Crystal & Space group & System & Functional & Remark & Result & lab value \\
\hline
Cd2S3Se2Sn3 & No. 166 & - & MACE-MPA-0 (machine-learned potential) & - & formation energy -0.44 eV/atom & - \\
GaHfNbTi & No. 99 & - & r2SCAN+SOC & - & density of states within about 0.2 eV of the Fermi level 0.956 states/eV per atom; mean Fermi velocity 3.606 10⁵ m/s & - \\
C6SiSn & No. 38 & - & rev-vdW-DF2 & - & volume 15.7 Å³/atom & - \\
In2ZrBr6 & R-3 & - & r2SCAN+rVV10 & - & lattice constant a 7.498 Å; lattice constant c 17.70 Å; density 4.627 g/cm³; mean distance to the nearest neighbour 2.778 Å & - \\
AgAu2Ca3Tl3 & No. 189 & (0001) plane strained biaxially by +1.5% & r2SCAN & - & lattice constant a 8.258 Å; lattice constant c 3.804 Å; density 9.130 g/cm³; mean distance to the nearest neighbour 3.033 Å; shortest distance from Ca to its first shell of neighbours 3.158 Å; longest distance from Ca to its first shell of neighbours 3.804 Å & - \\
C2In2VZr3 & No. 156 & - & AM05 & doubtful: it includes the strain energy of another functional's geometry & formation energy -0.62 eV/atom & - \\
Bi3SbTe6 & No. 166 & 4 GPa & rev-vdW-DF2 & - & volume 31.4 Å³/atom & - \\
scheelite-type lead tungstate & No. 88 & [001] axis strained uniaxially by -0.5% & HSE06 & - & volume 15.3 Å³/atom & unstrained PbWO4 (I41/a): volume = 14.81 Å³/atom (290 K, diffraction) \\
AlCo7 & No. 225 & - & SevenNet-0 (machine-learned potential) & - & volume 10.8 Å³/atom & - \\
GeSc4Te3 & No. 221 & ordered Immm structure with 50% unlike-atom pairs & r2SCAN & - & formation energy -1.20 eV/atom & - \\
AuNi3 & No. 194 & - & PBEsol & - & formation energy 0.10 eV/atom & - \\
Au2Nb3 & No. 139 & [001] axis strained uniaxially by +3% & r2SCAN & - & lattice constant a 3.367 Å; lattice constant c 15.74 Å; density 12.52 g/cm³; mean distance to the nearest neighbour 2.845 Å; shortest distance from Au to its first shell of neighbours 2.846 Å; longest distance from Au to its first shell of neighbours 3.367 Å & unstrained Au2Nb3 (I4/mmm): a = 3.38, c = 15.18 Å (diffraction) \\
CPuRu3 & No. 221 & - & r2SCAN & - & magnetic moment 0.80 μB/atom & - \\
MnNi5Cu6 & Immm & - & PBEsol & - & magnetic moment 0.40 μB/atom & - \\
C14H10Br2 & No. 14 & 0.5 GPa & GW (G0W0@PBE) & - & calculated band gap 5.70 eV & - \\
AuNi2Zn & No. 139 & (001) plane strained biaxially by -2.25%, remaining dimensions unchanged & TPSS & doubtful: the average over energy may be far from the value at the Fermi level itself, and can even change the other way & density of states within about 0.2 eV of the Fermi level 0.830 states/eV per atom & - \\
CaO12Sr3 & No. 5 & under +3.6% shear between [010] and [001] & r2SCAN & - & mean distance to the nearest neighbour 1.713 Å; shortest distance from Ca to its first shell of neighbours 2.359 Å; longest distance from Ca to its first shell of neighbours 2.424 Å & - \\
KCoC4O4 & I-4 & - & PET-OMat-S (machine-learned potential) & - & elastic constant C11 19.19 GPa; elastic constant C12 3.19 GPa; elastic constant C13 11.43 GPa; elastic constant C33 20.65 GPa; elastic constant C44 5.94 GPa & - \\
CaNiSi3 & Cmmm & - & TM & - & density of states within about 0.2 eV of the Fermi level 0.316 states/eV per atom & - \\
CsRbZn2Bi2 & P4mm & - & mBEEF & doubtful: it includes the strain energy of another functional's geometry & formation energy -0.28 eV/atom & - \\
FeP2Ta6 & No. 189 & under +1.12% shear between [1-100] and [11-20] & LDA & - & calculated band gap 0.00 eV & - \\
AuSi4P2 & C2/m & - & PBEsol & - & density of states within about 0.2 eV of the Fermi level 0.286 states/eV per atom & - \\
Cs2HfNa2S4 & No. 21 & - & HSE06 & - & volume 34.9 Å³/atom & - \\
AuHfNi4 & No. 216 & - & PET-OMat-S (machine-learned potential) & - & bulk modulus 191 GPa & - \\
Pt2CuAl & P4/mmm & - & HSE06 & - & calculated band gap 0.00 eV & - \\
Sr2CrNbO6 & C2/m & spins alternating (010) planes & r2SCAN & - & magnetic moment 0.00 μB/atom & - \\
BaAgPS4 & I-4 & - & HSE06 & - & formation energy -0.89 eV/atom & - \\
4H-ZnS & P63mc & started as P63mc & LDA & doubtful: it includes the strain energy of another functional's geometry & energy relative to the P3m1 structure 1.18 meV/atom & - \\
Al2As2Ga3InSb4 & No. 1 & [010] axis strained uniaxially by +2% & EV93 & - & calculated smallest direct gap 0.562 eV & - \\
BaCaZnBi2 & Cmc21 & - & MACE-MPA-0 (machine-learned potential) & - & lowest optical phonon at the zone centre (negative if imaginary) 39.16 cm⁻¹ & - \\
CoCu4S7Si2 & No. 5 & - & r2SCAN & not the ground state & electron effective mass 1.72 m_e & - \\
Ca4MgO6Sr & No. 12 & - & r2SCAN & - & volume 13.7 Å³/atom & - \\